{"formula": "GdZrCu4Si4", "sg": "P4/mmm", "xc": "r2SCAN meta-GGA", "atomic volume [Å³ per atom]": 15}
{"formula": "B20 NiSi", "sg": "P213", "lab value": "NiSi (Pnma): volume 12.09 Å³/atom (diffraction)", "xc": "GGA-PBEsol", "atomic volume [Å³ per atom]": 11}
{"formula": "PbMg7Ga16Te16Se16", "sg": "C2", "xc": "HSEsol", "atomic volume [Å³ per atom]": 28}
{"formula": "Li4Mg", "sg": "R-3m", "xc": "r2SCAN+rVV10", "atomic volume [Å³ per atom]": 21}
{"formula": "V3Sb4", "sg": "C2/m", "xc": "r2SCAN meta-GGA", "atomic volume [Å³ per atom]": 21}
{"formula": "B1 CsF", "lab value": "volume 27.11 Å³/atom (diffraction)", "xc": "r2SCAN meta-GGA", "atomic volume [Å³ per atom]": 27}
{"formula": "GdRu2Si", "sg": "Cmcm", "xc": "r2SCAN meta-GGA", "atomic volume [Å³ per atom]": 18}
{"formula": "LiWO3", "sg": "R3c", "xc": "r2SCAN meta-GGA", "atomic volume [Å³ per atom]": 10}
{"formula": "YPd7Au4", "sg": "P-1", "xc": "r2SCAN meta-GGA", "atomic volume [Å³ per atom]": 17}
{"formula": "Hf4PdCu", "sg": "Cmmm", "xc": "r2SCAN meta-GGA", "atomic volume [Å³ per atom]": 19}
{"formula": "Ni3TeO6-type Mn2FeWO6", "xc": "r2SCAN meta-GGA", "atomic volume [Å³ per atom]": 11}
{"formula": "Li5In4", "sg": "P-3m1", "xc": "r2SCAN meta-GGA", "atomic volume [Å³ per atom]": 19}
{"formula": "Li2Ni2H5", "sg": "P4/mmm", "xc": "r2SCAN meta-GGA", "atomic volume [Å³ per atom]": 7}
{"formula": "delta′-SrSiO3", "lab value": "SrSiO3 (C2/c): volume 14.87 Å³/atom (293 K, diffraction)", "xc": "r2SCAN meta-GGA", "atomic volume [Å³ per atom]": 14}
{"formula": "Ag13Ga5", "sg": "Pm", "xc": "r2SCAN meta-GGA", "atomic volume [Å³ per atom]": 17}
{"formula": "RuCuAl2", "sg": "P4/mmm", "xc": "r2SCAN meta-GGA", "atomic volume [Å³ per atom]": 13}
{"formula": "Ba2O(SeO4)", "sg": "P2_1/c", "xc": "r2SCAN meta-GGA", "atomic volume [Å³ per atom]": 19}
{"formula": "V2B", "sg": "I4/m", "case": "non-spin-polarized", "xc": "r2SCAN meta-GGA", "atomic volume [Å³ per atom]": 10}
{"formula": "ScNi3Zn9", "sg": "C2/m", "xc": "r2SCAN meta-GGA", "atomic volume [Å³ per atom]": 14}
{"formula": "Cu72Si23Bi", "sg": "P-6m2", "xc": "r2SCAN meta-GGA", "atomic volume [Å³ per atom]": 12}
{"formula": "Zr2Co3Ge4", "sg": "Cmce", "case": "no spin", "xc": "r2SCAN meta-GGA", "atomic volume [Å³ per atom]": 14}
{"formula": "Nb2Co3Ge", "sg": "P6_3/mmc", "xc": "r2SCAN meta-GGA", "atomic volume [Å³ per atom]": 14}
{"formula": "YGe2", "sg": "Cmmm", "xc": "r2SCAN meta-GGA", "atomic volume [Å³ per atom]": 21}
{"formula": "BiGaTeO6", "sg": "P312", "xc": "r2SCAN meta-GGA", "atomic volume [Å³ per atom]": 13}
{"formula": "Pb2ZrTiO6", "sg": "P4mm", "xc": "r2SCAN+rVV10", "atomic volume [Å³ per atom]": 14}
{"formula": "full-Heusler Ru2TaGa", "xc": "r2SCAN+rVV10", "atomic volume [Å³ per atom]": 14}
{"formula": "Y2Ni2Al", "sg": "Immm", "xc": "r2SCAN meta-GGA", "atomic volume [Å³ per atom]": 19}
{"formula": "LiSrBi", "sg": "Pnma", "xc": "r2SCAN meta-GGA", "atomic volume [Å³ per atom]": 29}
{"formula": "Cs2NiSb2", "sg": "Cmcm", "xc": "r2SCAN meta-GGA", "atomic volume [Å³ per atom]": 38}
{"formula": "Ir7In", "sg": "Fm-3m", "xc": "r2SCAN meta-GGA", "atomic volume [Å³ per atom]": 15}
{"formula": "Li2CuGa2", "sg": "R-3m", "xc": "r2SCAN meta-GGA", "atomic volume [Å³ per atom]": 14}
{"formula": "Ta16W16Ni", "sg": "R-3m", "case": "no spin", "xc": "r2SCAN meta-GGA", "atomic volume [Å³ per atom]": 17}